## monoclinic lithium zirconium oxide
hybrid DFT (HSE06) results
calculated band-gap energy: 5.52 eV
lab value: smallest direct gap = 5.5 eV (powder, UV-vis diffuse reflectance)

## AgTa2Te4 (Pm)
DFT (r2SCAN) results
lowest antisite pair formation energy: 2.31 eV